Simulation summary

Compound & Symmetry & System & measured & Functional & Computed band gap [eV] \\
\hline
Ge₃As₂Sb & C2/m, No. 12 & biaxial ε_∥ = +3%, (001) plane & - & HSEsol & 0.69 \\
Ga4Al3NAs6 & R3m & - & - & DFT-HSE06 & 0.50 \\
Hf₄FeIr₃ & I4/mmm, No. 139 & - & - & WC & 0.00 \\
Pb₅Sn₃ & P4/mmm, No. 123 & - & - & DFT-HSE06 & 0.00 \\
Fe₃Ge & Pm-3m, No. 221 & biaxial ε_∥ = +1%, (001) plane & - & TM & 0.00 \\
CTe2 & Cmce & at 3 GPa & - & HISS & 0.00 \\
BaCrF6 & Fm-3m & spins up-up-down & - & DFT-r2SCAN & 0.00 \\
stolzite (PbWO₄) & - & - & optical gap = 4.2 eV (room-temperature reflectance maximum) & DFT-PBEsol & 3.07 \\